First-principles data

AlNbO2Se2 (Cmmm) | revPBE | DOS near EF (about ±0.2 eV) 0.386 states/eV per atom
ordered SrHf0.5Zr0.5O3 (Fm-3m), 3 GPa | PBEsol | calculated energy gap 3.51 eV
MgSnO2, freestanding sheet | PBEsol | calculated energy gap 2.48 eV
MoRu2IrO8 (Pmmm) | SevenNet-0 (machine-learned potential) | lowest optical phonon frequency at Γ (imaginary shown as negative) 68.71 cm-1
MoCu3 (P-6m2) | r2SCAN | formation enthalpy 0.23 eV/atom
Sn2GeSiS8 (Pmmm) | SevenNet-0 (machine-learned potential) (remark: doubtful: it relaxed to a cell whose proportions differ from the given one's by over 8%) | volume 23.3 Å³ per atom
sulvanite-type Cu3TaS4 (P-43m) | PBEsol | average electron effective mass 1.24 m0
SnSrHf2O6 (P4/mmm) | SevenNet-0 (machine-learned potential) | single-crystal elastic constant C44 65.65 GPa | Poisson's ratio (Voigt–Reuss–Hill average) 0.290 | vL (polycrystal) 6.050 km/s | shear sound speed (polycrystalline) 3.292 km/s | θD from the mean sound velocity 451.6 K
Li2CoCl4 (Cmmm), +1.6% uniaxial strain along [100] | PBEsol | volume 18.4 Å³ per atom
CoPtAl2 (P3m1) | PBE | magnetic moment per atom 0.31 μB per atom
Hf3W3Zn4 (Amm2) | PBE | D_calc 13.30 g cm⁻³ | average nearest-neighbour interatomic distance 2.532 Å | lattice parameter a 3.482 Å | unit-cell parameter b 9.804 Å | lattice parameter c 9.863 Å | mean distance between the hafnium site and the 6 closest atoms 2.719 Å
ordered In0.5Al0.5As0.5Sb0.5 (R3m), (0001)-plane biaxial strain: -3.6%, cell clamped out of plane | PBE0 | calculated energy gap 1.39 eV
rock-salt rubidium chloride | LDA | volume 32.5 Å³ per atom; vs expt.: volume 35.60 Å³/atom (diffraction)
B2 VRu (Pm-3m), (001) in-plane biaxial strain of -2% | PBE | DOS near EF (about ±0.2 eV) 1.679 states/eV per atom | ⟨vF⟩ 2.933 10⁵ m/s | energy relative to the unstrained structure 7.291 meV atom⁻¹ | average in-plane stress (σxx + σyy)/2 (tensile > 0) -3.342 GPa
CdSeMoO6, freestanding sheet, +1% in-plane biaxial strain | HSE06@PBE | calculated direct gap Eg,dir 5.070 eV
SiGe (Cm), +1.6% biaxial strain in the (010) plane | r2SCAN | calculated energy gap 0.57 eV; vs expt.: Si0.5Ge0.5 (alloy, amorphous): optical gap 1.43 eV (film, hydrogenated a-Si,Ge:H, about 50 at.% Ge, magnetron sputtered, Tauc plot)
As4Se3S3, sheet, +1% uniaxial strain along a shortest lattice vector | PBEsol (remark: doubtful) | CBM depth below vacuum 3.72 eV
Mn3Fe3Cd2 (P-6m2) | r2SCAN | calculated energy gap 0.00 eV
KBiCl4, freestanding sheet, using the AgBiCl4 cell parameters | PBEsol | valence band maximum below the vacuum level 7.53 eV
BiRu2AsO6 (R3), 6 GPa | PBEsol | lattice parameter a 5.581 Å | lattice parameter c 12.29 Å | D_calc 8.745 g cm⁻³ | average nearest-neighbour interatomic distance 2.040 Å | minimum first-shell distance around Bi 2.314 Å | maximum first-shell Bi–neighbour separation r_max 2.449 Å
ordered Mg0.4Zn0.6O (R3m) | PBEsol | calculated direct gap Eg,dir 1.161 eV; vs expt.: Mg0.4Zn0.6O (alloy, wurtzite, P63mc): optical gap 4.35 eV (film, 298 K, direct-gap plot, excitonic edge, barrier layer, optical transmittance)
ordered W0.5Mo0.5O3, freestanding sheet | PBEsol (remark: doubtful) | CBM depth below vacuum 7.08 eV
Mg2CdHg3O6 (P3m1) | PBE | formation enthalpy -1.07 eV/atom
FeCoNi2 (Cm) | LDA | lattice parameter a 8.046 Å | unit-cell parameter b 2.415 Å | lattice parameter c 4.263 Å | D_calc 9.437 g cm⁻³ | average nearest-neighbour interatomic distance 2.413 Å | angle β between the conventional lattice vectors a and c 99.47 deg
CdPd2 (Fd-3m) | PET-MAD-S 1.6 (machine-learned potential) (remark: without LO-TO splitting) | highest Γ-point phonon frequency 313 cm-1
WNbS2Te2, freestanding sheet | PBEsol (remark: doubtful) | work function 4.85 eV
ReTe2 (R3m) | LDA (remark: doubtful: it includes the strain energy of another functional's geometry) | formation enthalpy 0.24 eV/atom
Ca3CdF8 (Cmmm), -2% uniaxial strain along [001] | SevenNet-l3i5 (machine-learned potential) | volume 13.9 Å³ per atom
TiTaAl2 (P3m1), (0001) in-plane biaxial strain of -2.4% | PBE | energy relative to the unstrained structure 17.13 meV atom⁻¹ | average in-plane stress (σxx + σyy)/2 (tensile > 0) -6.538 GPa
Heusler FeCo2In, 9 GPa | PBEsol (remark: doubtful) | DOS near EF (about ±0.2 eV) 0.309 states/eV per atom | spin polarization near the Fermi level 32.02 %
titania(B) (C2/m), +2.4% strain applied along the [010] axis | SevenNet-0 (machine-learned potential) | energy relative to the unstrained structure 4.274 meV atom⁻¹ | uniaxial normal stress (compression negative) 4.679 GPa
Hf3ZrS4Se4 (P3m1), +0.8% biaxial strain in the (0001) plane | LDA | calculated direct gap Eg,dir 0.634 eV